{"compound": "ScAu2Al", "space_group": "Fm-3m", "method": "r2SCAN, for the best-conducting or the mean polarisation", "remark": "above a zero of ε1 at 2.76 eV that is too damped to count", "lowest plasmon energy ħω_p (highest-conductivity or averaged polarization) [eV]": 12.67}
{"compound": "LuOI", "space_group": "P4/nmm", "method": "r2SCAN+D4", "calculated density [g/cm^3]": 7.67, "ΔE vs. competing phases [meV/atom]": -80}
{"compound": "monoclinic CuYS2", "space_group": "P2_1/c, monoclinic", "method": "an optimally tuned hybrid with spin-orbit coupling", "computed bandgap [eV]": 2.5}
{"compound": "orthorhombic Al2Sr3Ge2", "space_group": "Immm, orthorhombic", "method": "r2SCAN", "transport spin polarization (negative if minority spins dominate) [%]": 0.0}
{"compound": "hexagonal NaCdS3C3N3", "space_group": "P6_3/m, hexagonal", "method": "r2SCAN", "r2SCAN-calculated ε_inf": 2.34}
{"compound": "monoclinic AuCuCl2", "space_group": "C2/c, monoclinic", "method": "r2SCAN, averaged at 300 K", "average effective mass of holes [m₀]": 1.12}
{"compound": "orthorhombic zinc imide", "space_group": "Pca2_1, orthorhombic", "method": "rev-vdW-DF2", "computed bandgap [eV]": 0.7}
{"compound": "hexagonal Sn3Ti2Zr3", "space_group": "P6_3/mcm, hexagonal", "method": "PBEsol", "E_f [eV atom⁻¹]": -0.6}
{"compound": "cubic nickel ditelluride", "space_group": "Pa-3, cubic", "system": "wavelength: 250, thickness: 10", "method": "r2SCAN", "solar absorptance of a flat surface [%]": 45, "visible light transmission (VLT) at 10 nm film thickness [%]": 22, "width of the photon-energy interval showing hyperbolic behaviour [eV]": 0.00, "variation of reflectance R with polarisation at 250 nm [points]": 1}
{"compound": "perovskite-type cadmium metagermanate", "method": "r2SCAN", "ratio of coherence conductivity κ_c to total lattice thermal conductivity κ_L at 300 K (BTE with the r2SCAN functional) [%]": 9, "lattice thermal conductivity anisotropy κ_max/κ_min at 300 K (r2SCAN)": 1.1, "r2SCAN phonon thermal conductivity κ_ph in the direction of poorest heat conduction at 300 K [W m-1 K-1]": 6.73, "mean fractional phonon linewidth ⟨Γ/ω⟩ at T = 300 K from r²SCAN [%]": 2.6, "largest principal value of the r2SCAN BTE lattice thermal conductivity tensor at 300 K [W m-1 K-1]": 7.18, "phonon MFP at 50% of cumulative κ_L at 300 K from the Boltzmann transport equation with r2SCAN [nm]": 62.1}
{"compound": "tetragonal ZrBa2Se4", "space_group": "I4/mmm, tetragonal", "method": "r2SCAN+rVV10", "remark": "without LO-TO splitting", "maximum zone-center phonon frequency (no LO-TO splitting) [1/cm]": 249}
{"compound": "YZrN2", "space_group": "I41/amd", "method": "r2SCAN", "magnetic moment per atom [Bohr magnetons per atom]": 0.0}
{"compound": "monoclinic Ta2SnO6", "space_group": "C2/c, monoclinic", "system": "gap: G0W0, wavelength: 589, thickness: 500", "lab value": "refractive index 2.418 (at 589 nm, middle principal value)", "method": "r2SCAN+rVV10 with independent particles and G0W0's gap, at long wavelengths", "static refractive index in the independent-particle approximation": 2.24, "static birefringence Δn (IPA)": 0.135}
{"compound": "tetragonal OsSrB", "space_group": "P4/nmm, tetragonal", "method": "r2SCAN+rVV10", "calculated density [g/cm^3]": 6.72, "E_coh per atom [eV atom⁻¹]": 5.82}
{"compound": "monoclinic AgLuCaS3", "space_group": "C2/m, monoclinic", "system": "gap: HSE06, wavelength: 589, thickness: 500", "method": "PBEsol with independent particles and HSE06's gap", "polarization-dependent absorption edge shift [eV]": 0.91, "α(589 nm) [per μm]": 0.46, "theoretical maximum solar cell efficiency for a film 500 nm thick [%]": 12.1, "independent-particle electronic dielectric constant": 7.00}
{"compound": "orthorhombic La4S3O8", "space_group": "C222, orthorhombic", "method": "r2SCAN+D4", "magnetic moment per atom [Bohr magnetons per atom]": 0.0}
{"compound": "rhombohedral YSr2SbO6", "space_group": "R-3, rhombohedral", "method": "HSE06", "computed bandgap [eV]": 5.7}
{"compound": "triclinic WHg2Te2O8", "space_group": "P-1, triclinic", "method": "r2SCAN", "calculated density [g/cm^3]": 6.63, "ΔE vs. competing phases [meV/atom]": 41, "E_coh per atom [eV atom⁻¹]": 4.03}
{"compound": "trigonal NbNaTeS", "space_group": "P-3m1, trigonal", "method": "r2SCAN", "computed E_g^dir [eV]": 1.22}
{"compound": "trigonal La3BN", "space_group": "P3m1, trigonal", "method": "r2SCAN+rVV10", "average volume per atom [Å^3/atom]": 25}
{"compound": "NaScS2", "space_group": "Fd-3m", "method": "r2SCAN", "calculated density [g/cm^3]": 2.76, "ΔE vs. competing phases [meV/atom]": 14, "E_coh per atom [eV atom⁻¹]": 4.76}
{"compound": "beta-TaON", "space_group": "P21/c", "lab value": "smallest direct gap 2.67 eV (powder, optical)", "method": "HSE06", "computed E_g^dir [eV]": 3.37}
{"compound": "cubic Pt2Rb", "space_group": "Fd-3m, cubic", "method": "r2SCAN", "⟨σ_abs⟩/V over the 700–1350 nm band for a small sphere in H₂O [μm² per μm³]": 7.8, "⟨σ_abs⟩/V over the 400–700 nm band for a small sphere in H₂O [μm² per μm³]": 21.2}
{"compound": "tetragonal Ni2YGe2", "space_group": "I4/mmm, tetragonal", "method": "r2SCAN", "E_f [eV atom⁻¹]": -0.7}
{"compound": "PbHgI4", "space_group": "P1", "method": "HSE06", "computed E_g^dir [eV]": 2.62}
{"compound": "cubic RuLa2H6", "space_group": "Fm-3m, cubic", "method": "r2SCAN", "average volume per atom [Å^3/atom]": 12}
{"compound": "tetragonal Ga3InCd", "space_group": "I4mm, tetragonal", "method": "r2SCAN", "calculated density [g/cm^3]": 6.77, "E_coh per atom [eV atom⁻¹]": 2.32, "DOS(E_F) [per eV per atom]": 0.329}
{"compound": "monoclinic Sn2CrLiSe6", "space_group": "C2/m, monoclinic", "method": "r2SCAN+rVV10", "calculated density [g/cm^3]": 5.39, "ΔE vs. competing phases [meV/atom]": 15, "E_coh per atom [eV atom⁻¹]": 3.56}
{"compound": "SrMgTaN3", "space_group": "Cc", "method": "r2SCAN", "calculated density [g/cm^3]": 5.88, "ΔE vs. competing phases [meV/atom]": 26, "E_coh per atom [eV atom⁻¹]": 5.62}
{"compound": "sulvanite copper niobium selenide", "space_group": "P-43m, cubic", "method": "r2SCAN+rVV10", "calculated density [g/cm^3]": 5.63, "ΔE vs. competing phases [meV/atom]": -72, "E_coh per atom [eV atom⁻¹]": 4.32}
{"compound": "orthorhombic lithium tetrathioantimonate", "space_group": "Pmn2_1, orthorhombic", "method": "r2SCAN", "largest squared coupling factor of the longitudinal thickness mode [%]": 2.0, "largest d_33 over all crystal orientations [pC/N]": 7.3, "maximum longitudinal piezoelectric constant e_33 [C m⁻²]": 0.26, "maximum e31,f [C m⁻²]": 0.24, "maximum longitudinal piezoelectric voltage coefficient [mV m/N]": 117.3, "(e31,f²/ε)_max [GPa]": 1.0}
{"compound": "CsRbSiSe3", "space_group": "C2/m", "system": "temperature: 300", "method": "Boltzmann equation in PET-MAD, on a structure that the potential relaxed and DFT didn't", "directionally averaged lattice contribution to the thermal conductivity at 300 K (MLFF + BTE) [W m-1 K-1]": 0.43, "maximum directional lattice thermal conductivity κ_lat at T = 300 K (BTE with MLIP force constants) [W m-1 K-1]": 0.54, "lowest directional lattice thermal conductivity at 300 K from the Boltzmann transport equation with a machine-learning interatomic potential [W m-1 K-1]": 0.31, "κ_L anisotropy (max/min) at 300 K from the phonon BTE with an ML potential": 1.78, "directionally averaged lattice thermal conductivity κ_L of the isotopically pure crystal at 300 K from the phonon BTE with an ML potential [W m-1 K-1]": 0.43, "mode-averaged relative phonon linewidth ⟨Γ/ω⟩ (MLFF + BTE, 300 K) [%]": 7.2}